First-principles data

r2SCAN predicts that monoclinic Tb$_{5}$As$_{2}$O$_{10}$Cl (space group C2/m) has a volume of 14.6 Å3/atom.
In the lab, C16H10CdN6S2 (P-1) shows a volume of 11.54 Å³/atom (213 K, diffraction). r2SCAN+rVV10 gives triclinic C$_{16}$H$_{10}$CdN$_{6}$S$_{2}$ (space group P$\bar{1}$) a volume of 11.0 Å3/atom.
r2SCAN+rVV10 predicts that monoclinic Rb$_{6}$BrCl$_{2}$F$_{3}$ (space group C2/m) has a volume of 28.3 Å3/atom.
r2SCAN gives orthorhombic Ni$_{3}$Rb$_{2}$Se$_{4}$ (space group Fddd) a volume of 25.0 Å3/atom.
r2SCAN gives orthorhombic GaZn$_{2}$PdMg (space group Cmcm) a volume of 16.0 Å3/atom.
r2SCAN predicts that cubic Ni$_{16}$Ti$_{7}$Sc$_{6}$ (space group Fm$\bar{3}$m) has a volume of 14.2 Å3/atom.
In the lab, C6H5Cl3Se (P-1) shows a volume of 13.81 Å³/atom (203 K, diffraction). r2SCAN+rVV10 gives triclinic C$_{6}$H$_{5}$Cl$_{3}$Se (space group P$\bar{1}$) a volume of 13.5 Å3/atom.
r2SCAN predicts that hexagonal MoTiP (space group P$\bar{6}$2m) has a volume of 14.3 Å3/atom.
r2SCAN gives Sc5Pd4Sn (space group P4/mmm) a volume of 18.8 Å3/atom.
r2SCAN gives WRu2Ir (space group Amm2) a volume of 14.2 Å3/atom.
r2SCAN+rVV10 predicts that monoclinic TlCl$_{4}$ (space group C2/m) has a volume of 32.2 Å3/atom.
r2SCAN gives orthorhombic Ga$_{3}$Ru$_{2}$Li (space group Cmmm) a volume of 13.7 Å3/atom.
r2SCAN+U gives rhombohedral PuLi$_{7}$O$_{6}$ (space group R3) a volume of 10.0 Å3/atom.
r2SCAN gives trigonal CuTlIO$_{6}$ (space group P312) a volume of 12.3 Å3/atom.
r2SCAN+rVV10 predicts that Cs2Ce2USe6 (space group C2/m) has a volume of 37.0 Å3/atom.
r2SCAN+rVV10 predicts that tetragonal AgKRb$_{2}$O (space group P4/mmm) has a volume of 32.1 Å3/atom.
r2SCAN+U predicts that monoclinic CuSrAs$_{2}$O$_{7}$ (space group P2$_{1}$/c) has a volume of 13.6 Å3/atom.
r2SCAN gives tetragonal AgTiZr$_{2}$ (space group P4/mmm) a volume of 20.1 Å3/atom.
r2SCAN gives orthorhombic AlY$_{2}$ (space group Cmcm) a volume of 26.6 Å3/atom.
r2SCAN gives tetragonal Pd$_{4}$ZrCa$_{3}$ (space group P4/mmm) a volume of 21.0 Å3/atom.
r2SCAN predicts that TaCrCo (space group Imma) has a volume of 13.3 Å3/atom.
r2SCAN gives CuAuSi2 (space group P2/m) a volume of 17.2 Å3/atom.
r2SCAN gives HgSiF6 (space group R-3) a volume of 12.5 Å3/atom.
r2SCAN+rVV10 predicts that Na2In2TeS3 (space group C2) has a volume of 28.0 Å3/atom.
r2SCAN predicts that full-Heusler GaNbFe$_{2}$ has a volume of 13.5 Å3/atom.
r2SCAN gives hexagonal Zn$_{3}$Ag$_{2}$Hf (space group P6/mmm) a volume of 16.6 Å3/atom.
r2SCAN gives tetragonal Cu$_{4}$ZrGe$_{2}$ (space group P4$_{2}$/mnm) a volume of 14.2 Å3/atom.
r2SCAN predicts that CoNiRh14 (space group Amm2) has a volume of 13.5 Å3/atom.
r2SCAN predicts that orthorhombic TiSc$_{3}$ (space group Pmm2) has a volume of 23.1 Å3/atom.
r2SCAN predicts that Mg2Ir5ZnB2 (space group P4/mbm) has a volume of 12.9 Å3/atom.
In the lab, FePO4 (P3121) shows a volume of 13.62 Å³/atom (173 K, diffraction). r2SCAN+U predicts that FePO4 (space group P21/c) has a volume of 18.2 Å3/atom.
r2SCAN predicts that Ag2HfF6 (space group C2/c) has a volume of 13.0 Å3/atom.